Crystal & Space group & System & Functional & Remark & Result & experimental value \\
\hline
CsAuO4H4 & Amm2, no. 38 & - & r²SCAN+rVV10 & - & E_form -1.06 eV atom⁻¹ & - \\
ZrCo2Ge & Fm-3m, no. 225 & double counting: fixed, kelvin: 600 & PBEsol+DMFT at 600 K with a fixed double counting, paramagnetic & - & DMFT-calculated electronic gap of the paramagnet 0.0 eV; DMFT mass renormalization 2.1; DMFT Sommerfeld coefficient Cel/T per formula unit 28.3 mJ/(mol K²); largest long-time local moment (z component, paramagnetic DMFT) 0.6 μB; largest DMFT instantaneous local moment m_inst along the spin quantisation axis 1.45 μB & - \\
TiRhCuO4 & Imma, no. 74 & - & r²SCAN & - & E_form -1.82 eV atom⁻¹ & - \\
Li2EuSiO4 & I-42m & - & PBE & - & energy of the lowest non-ferromagnetic order relative to the ferromagnetic state 2 meV per magnetic atom & - \\
TcCr2NiO6 & R3, no. 146 & - & r²SCAN+U & - & net spin moment 0.00 μB per atom & - \\
delafossite silver chromite & - & start: r²SCAN & spin-polarised G0W0@r²SCAN & - & E(lowest empty d) − E_CBM (G0W0, r2SCAN starting point) 0.00 eV & - \\
Mn2CuSe4 & Fd-3m, no. 227 & - & r²SCAN & - & net spin moment 1.00 μB per atom & - \\
Mn4Cu3SrO12 & Im-3, no. 204 & - & r²SCAN & - & mass density 6.08 g/cm^3; energy relative to competing phases 2 meV atom⁻¹; cohesive energy (E_coh) 4.81 eV atom⁻¹ & - \\
PdCu2Cl4 & Cmce, no. 64 & - & HSE06 & - & cell volume per atom 20.4 Å³ per atom & - \\
MoPdAgCl6 & P21212, no. 18 & - & r²SCAN+U+rVV10 & - & largest local moment 2.09 μB; volume magnetization μ0M 0.00 T; energy of the lowest non-ferromagnetic order relative to the ferromagnetic state -89.6 meV per magnetic atom & - \\
CrKRb2O4 & P21, no. 4 & - & r²SCAN+U & - & calculated minimum vertical gap between the valence and conduction bands 0.72 eV & - \\
CrAlNa2O4 & P2/m, no. 10 & - & r²SCAN+U & - & calculated electronic band gap 3.65 eV & - \\
VCsH3 & P4/mmm, no. 123 & - & r²SCAN+rVV10 & - & E_form 0.17 eV atom⁻¹ & - \\
Al2NiThSi & I4mm, no. 107 & - & r²SCAN & - & net spin moment 0.00 μB per atom & - \\
CuMnTi2 & Fm-3m, no. 225 & double counting: fixed, kelvin: 600 & PBEsol+DMFT at 600 K with a fixed double counting, paramagnetic & - & DMFT-calculated electronic gap of the paramagnet 0.0 eV; DMFT mass renormalization 1.2; DMFT Sommerfeld coefficient Cel/T per formula unit 10.7 mJ/(mol K²); largest long-time local moment (z component, paramagnetic DMFT) 0.2 μB; largest DMFT instantaneous local moment m_inst along the spin quantisation axis 1.86 μB & - \\
SnPb2F6 & Cmcm, no. 63 & - & PBE & - & net spin moment 0.00 μB per atom & - \\
EuGeF6 & R-3m, no. 166 & - & r²SCAN+rVV10 & the magnetic order is undecided & largest local moment 6.85 μB; volume magnetization μ0M 0.83 T; energy of the lowest non-ferromagnetic order relative to the ferromagnetic state 1 meV per magnetic atom & - \\
SnZnNi6 & Fm-3m, no. 225 & - & r²SCAN & - & net spin moment 0.23 μB per atom & - \\
FeCl2 & C2/m & - & r²SCAN+rVV10 & - & cell volume per atom 21.1 Å³ per atom & FeCl2 (R-3m): volume = 21.91 Å³/atom (diffraction) \\
AuNa2 & I4/mcm, no. 140 & - & r²SCAN & - & net spin moment 0.00 μB per atom & - \\
Cr2MnN2 & I4/mmm, no. 139 & - & r²SCAN & - & cell volume per atom 10.2 Å³ per atom & - \\
CePd4In3 & P4/mmm & - & PBE & - & E_form -0.54 eV atom⁻¹ & - \\
L21 SnMnCu2 & - & - & r²SCAN+rVV10 & - & cell volume per atom 14.7 Å³ per atom & volume = 14.72 Å³/atom (diffraction) \\
Na5Te3 & I4/m & - & r²SCAN+rVV10 & - & calculated electronic band gap 1.68 eV & - \\